Computed values

Al2 Cd16 Mg3 Te21 [Cm, monoclinic], dopants close together by HSE06 hybrid DFT => computed widest gap near the Fermi level 0.929 eV, computed gap between filled and empty levels 0.462 eV
In3Ga2P2As3 [Cm], C substituting for P (next to 2 Ga and 2 In), 1 in 6 by HSE06 hybrid DFT => computed widest gap near the Fermi level 0.822 eV, computed gap between filled and empty levels 0.000 eV
Al1 In2 P3 [P2_1, monoclinic] by DFT (PBEsol) => computed widest gap near the Fermi level 1.242 eV, computed gap between filled and empty levels 1.242 eV
Hf3 S8 Ti1 [R-3m, rhombohedral], Nb atom occupying a Hf lattice site, 1 out of 12 by DD-r²SCANH => computed widest gap near the Fermi level 0.576 eV, net spin moment of the cell 1 μB, largest spin moment on one atom 0.349 μB
Cl3 Mo1 S1 [P-1, triclinic] by HSE06+D3(BJ) => computed widest gap near the Fermi level 2.400 eV, computed gap between filled and empty levels 2.400 eV, largest spin moment on one atom 0.786 μB
O6 Pb2 Ti1 Zr1 [Cm, monoclinic] by GW (G0W0 from r²SCAN) => computed widest gap near the Fermi level 3.847 eV, computed gap between filled and empty levels 3.847 eV
Cd1 Fr2 Te2 [Ibam, orthorhombic], Sb atom occupying a Te lattice site, 1 out of 12 by DD-r²SCANH => computed widest gap near the Fermi level 1.767 eV, computed gap between filled and empty levels 1.767 eV, net spin moment of the cell 1 μB, largest spin moment on one atom 0.444 μB
Ga5 In3 Se8 [P3m1, trigonal], neutral Ga vacancy (site 3 of 5), cell size N_atoms = 64 by HSE06+D3(BJ) (remark: doubtful: the moment doesn't fit the electron count, so bands are partly filled on this k-mesh) => computed widest gap near the Fermi level 0.867 eV, computed gap between filled and empty levels 0.000 eV, net spin moment of the cell 0.690 μB, largest spin moment on one atom 0.058 μB
Ge3 O8 Ti1 [P2/m, monoclinic], neutral Ge vacancy (site 2 of 2), cell size N_atoms = 48 by r²SCANh => computed widest gap near the Fermi level 1.692 eV, computed gap between filled and empty levels 1.692 eV, net spin moment of the cell 4 μB, largest spin moment on one atom 0.780 μB
Ga5AlP2As4 [Pmm2], neutral P vacancy (site 1 of 2), 24-atom cell by r²SCAN+D3(BJ)-ATM => computed widest gap near the Fermi level 0.258 eV, computed gap between filled and empty levels 0.000 eV
Hf1 S1 Se3 Sn1 [P1, triclinic], Bi atom occupying a Se lattice site (site 2 of 3), 1 out of 18 by HSE06+D3(BJ) => computed widest gap near the Fermi level 0.686 eV, computed gap between filled and empty levels 0.000 eV
O5 Ta1 V1 [Pnma, orthorhombic], Br atom occupying an O lattice site (site 1 of 4), 1 out of 20 by LDA+U => computed widest gap near the Fermi level 1.007 eV, computed gap between filled and empty levels 0.264 eV
SrBeAsH [P4/nmm], neutral O interstitial, 32-atom cell by HSE06 hybrid DFT => computed widest gap near the Fermi level 1.723 eV, computed gap between filled and empty levels 1.723 eV
Al2 Ga1 P3 [P6_3mc, hexagonal], neutral Ga vacancy, cell size N_atoms = 36 by PBEsol+SOC (remark: doubtful: the moment doesn't fit the electron count, so bands are partly filled on this k-mesh) => computed widest gap near the Fermi level 0.883 eV, computed gap between filled and empty levels 0.000 eV
ilmenite CdSnO3 [R-3], Nb substituting for Sn, 1 in 8 by DFT (PBEsol) => computed widest gap near the Fermi level 1.265 eV, computed gap between filled and empty levels 0.000 eV [expt.: undoped CdSnO3 (ilmenite, R-3): band gap 3.07 eV]
As1 O6 Pb1 V1 [P312, trigonal], neutral Li at an interstitial site, cell size N_atoms = 27 by HSE06 hybrid DFT (remark: doubtful) => computed widest gap near the Fermi level 0.761 eV
AsO2, sheet by LAK => computed widest gap near the Fermi level 4.528 eV, computed gap between filled and empty levels 4.528 eV
S2 Te1 Zn3 [Imm2, orthorhombic], neutral S on the Te site, cell size N_atoms = 30 by HSE06 hybrid DFT => computed widest gap near the Fermi level 2.237 eV, computed gap between filled and empty levels 2.237 eV
As2 Cs2 Ge1 [Ibam, orthorhombic], Se atom occupying an As lattice site, 1 out of 12 by HSE06 hybrid DFT => computed widest gap near the Fermi level 0.747 eV, computed gap between filled and empty levels 0.747 eV, net spin moment of the cell 1 μB, largest spin moment on one atom 0.186 μB
BaSr2S3 [Immm], F substituting for S (site 1 of 2), 1 in 15 by HSE06 hybrid DFT => computed widest gap near the Fermi level 3.291 eV, computed gap between filled and empty levels 0.000 eV
Ga7N2P2As3 [P1], neutral N-on-P antisite (site 1 of 2), 28-atom cell by DD-RSH-CAM => computed widest gap near the Fermi level 0.692 eV, computed gap between filled and empty levels 0.692 eV
Hg1 S2 Se1 Zn2 [R3m, rhombohedral], neutral Zn on the Hg site, cell size N_atoms = 24 by DSH => computed widest gap near the Fermi level 1.620 eV, computed gap between filled and empty levels 1.620 eV
1T-HfSe2 [P-3m1, trigonal], Mo atom occupying a Hf lattice site, 1 out of 9 by HSE06 hybrid DFT => computed widest gap near the Fermi level 0.924 eV, computed gap between filled and empty levels 0.000 eV, net spin moment of the cell 2 μB, largest spin moment on one atom 2.064 μB [expt.: HfSe2 (P-3m1): band gap 1.13 eV (n-type)]
ilmenite-type ZnSnO3, Be atom occupying a Zn lattice site, 1 out of 8 by DFT (PBEsol) => computed widest gap near the Fermi level 1.551 eV, computed gap between filled and empty levels 1.551 eV [expt.: undoped ZnSnO3 (R-3): optical gap 3.7 eV (at an unstated temperature, by optical absorption)]
Ba1 Ni1 O3 [P6_3mc, hexagonal] by M06-SX => computed widest gap near the Fermi level 3.633 eV, computed gap between filled and empty levels 3.633 eV
Cd1 Ge1 In2 N4 [I-42m, tetragonal] by HSE06 hybrid DFT => computed widest gap near the Fermi level 1.169 eV, computed gap between filled and empty levels 1.169 eV
BeZnSe2 [Pmc21] by evGW0@r²SCAN => computed widest gap near the Fermi level 3.860 eV, computed gap between filled and empty levels 3.860 eV
tetragonal zircon BiVO4 [I41/amd], P substituting for Bi, 1 in 6 by HSE06 hybrid DFT => computed widest gap near the Fermi level 2.973 eV, computed gap between filled and empty levels 2.973 eV
S2 Se1 Zn3 [I-4m2, tetragonal], neutral S on the Se site, cell size N_atoms = 30 by DFT (PBEsol) => computed widest gap near the Fermi level 1.749 eV, computed gap between filled and empty levels 1.749 eV
S2 Sn1 [I4_1/amd, tetragonal] by DD-RSH-CAM => computed widest gap near the Fermi level 2.294 eV, computed gap between filled and empty levels 2.294 eV [expt.: S2 Sn1 (P-3m1): band gap 2.28 eV (single crystal, 300 K, indirect, XPS and IPES)]
Pb7S3Se4 [C2/m] by HSE06 hybrid DFT => computed widest gap near the Fermi level 0.799 eV, computed gap between filled and empty levels 0.799 eV
H1 K1 Rb2 Te1 [P4/mmm, tetragonal], neutral Te vacancy, cell size N_atoms = 40 by DFT (PBEsol) => computed widest gap near the Fermi level 1.922 eV, computed gap between filled and empty levels 0.230 eV